First-principles data

orthorhombic SnAg2BaS4(010) (No. 23), slab thickness = 7.1 Å by r2SCAN+rVV10 -> electron affinity 3.94 eV
rhombohedral Y2Se3 (No. 166), isolated sheet, 3-layer slab by LDA -> ionization energy 6.65 eV
tetragonal SnSi2 (No. 119), As dopant on a Si site (As_{Si}) (next to 4 Si), with 12.5% arsenic by PBE -> lattice constant a 4.207 Å, lattice constant c 17.43 Å, mean distance from the doped site to its 4 nearest neighbours 2.525 Å, change in volume per atom 2.131 %
monoclinic Ga2O3(110), slab thickness = 9.0 Å by PBE (remark: doubtful: the cells may differ in a second way, such as a distortion that only some of them made, so their differences needn't come from the stated change) -> mean distance to the nearest neighbour 1.858 Å, shortest distance between two atoms 1.814 Å
orthorhombic ordered Ni2Ge0.5Si0.5(100) (No. 31), slab thickness = 3.7 Å by PET-MAD-S 1.6 (machine-learned potential) -> surface energy 1.95 J/m2
tetragonal SnSi2Ge3(100) (No. 119), hydrogen-terminated film, 6.1 Å thick by HSE06@PBE -> ionization energy 4.81 eV
Si5GeC2Sn2 (Imm2) by PBEsol -> density 4.321 g/cm³, mean distance to the nearest neighbour 2.188 Å, lattice constant a 3.587 Å, lattice constant b 3.688 Å, lattice constant c 27.57 Å, mean distance from Ge to its 4 nearest neighbours 2.222 Å
β-H2CdO2, isolated sheet, 3-layer slab by PBE+D3(BJ) -> cleavage energy 0.55 J/m2
delta-AuSn (P63/mmc), Bi substituting for Sn, 1 in 16 by PBE (remark: doubtful) -> density of states within about 0.4 eV of the Fermi level 0.340 states/eV per atom
D019 InTi3 (No. 194) by PBEsol (remark: doubtful) -> density of states within about 0.2 eV of the Fermi level 0.867 states/eV per atom
Al3GaNAs3 (Cm) by rev-vdW-DF2 -> hole mass (harmonic mean over directions) 0.216 m_e
hexagonal MoHfN2(11-20) (No. 187), slab thickness = 8.8 Å by PBE -> density of states within about 0.2 eV of the Fermi level 0.446 states/eV per atom
rhombohedral LaI3 (No. 148), isolated sheet, 2-layer slab by vdW-DF-cx -> ionization energy 6.69 eV
rhombohedral MoNaSO(11-20) (No. 160), slab thickness = 4.6 Å by AM05 (remark: doubtful: it includes the strain energy of another functional's geometry) -> surface energy 0.46 J/m2
monoclinic CoIrGeSi (No. 4), neutral antisite Ir on the Co sublattice (Ir_{Co}), supercell of 32 atoms by r2SCAN -> density of states within about 0.4 eV of the Fermi level 0.368 states/eV per atom
NaBaBi (P-62m) by PBEsol -> volume 36.0 Å³/atom; vs measured: volume 36.16 Å³/atom (diffraction)
Y2ScIn3N6 (Pm) by PBE -> volume 15.6 Å³/atom
ordered Sn0.5Si0.5P, isolated sheet by PBEsol -> lattice constant a 3.678 Å, lattice constant b 11.02 Å, mean distance to the nearest neighbour 2.369 Å, height between the outermost atoms 5.206 Å, mean distance from Sn to its 4 nearest neighbours 2.540 Å
Sb2SeTe2, isolated sheet by PBE+D3(BJ) -> electron affinity 4.13 eV
trigonal Pb3C2Ge(11-20) (No. 156), slab thickness = 7.8 Å by PBEsol -> ionization energy 4.26 eV
zinc-blende GaP (F-43m), neutral O interstitial, 32-atom cell, Ga-rich by SevenNet-l3i5 (machine-learned potential) -> defect formation energy -1.09 eV
monoclinic SnTaS4 (No. 10) by rev-vdW-DF2 -> energy of formation -0.80 eV/atom
rock-salt SnAs (Fm-3m), neutral Sn vacancy, 32-atom cell by LDA -> density of states within about 0.4 eV of the Fermi level 0.406 states/eV per atom
chalcopyrite-type ZnGeP2(110), slab thickness = 7.8 Å by HSE06@PBE -> ionization energy 5.79 eV
TaNb2CN2 (P-6m2), neutral C vacancy, under +1.5% of biaxial strain in the (0001) plane (on the ordered crystal's own axes), 24-atom cell, from the pure elements by optB88-vdW (remark: doubtful: it includes the strain energy of another functional's geometry) -> defect formation energy 2.17 eV
monoclinic ordered GeS0.5Se0.5 (No. 11), isolated sheet, 1-layer-thick film by rev-vdW-DF2 -> ionization energy 4.80 eV; vs measured: GeS0.5Se0.5 (alloy, Pnma): ionisation energy 5.6 eV (XPS)
Bi2O2Se (I4/mmm), (101) surface, 11.1 Å film by PBE -> ionization energy 4.50 eV; vs measured: Bi2O2Se (I4/mmm): ionisation energy 5.1 eV (n-type, valence band level)
tetragonal HfSiO4 (No. 119) by PBE (remark: doubtful) -> mean electron mass 1.10 m_e
alpha-quartz SiO2(0001) (No. 154), slab thickness = 18.4 Å by PBE -> theoretical smallest direct gap 3.741 eV; vs measured: bulk SiO2 (P42/mnm): optical gap 8.75 eV (single crystal, 290 K, optical absorption threshold)
orthorhombic ordered Sn0.25Si0.75(001) (No. 63), hydrogen-terminated film, 6.0 Å thick by r2SCAN -> electron affinity 3.26 eV
rock-salt VC, Ti dopant on a vanadium site (Ti_{V}), substitution level 1/16 by r2SCAN -> lattice constant a 4.159 Å, mean distance from the doped site to its 6 nearest neighbours 2.104 Å, change in volume per atom 0.786 %
orthorhombic ordered In0.25Ga0.25Al0.5Sb (No. 16), Cd dopant on an In site (Cd_{In}), with 25% cadmium by PBEsol -> density of states within about 0.4 eV of the Fermi level 0.364 states/eV per atom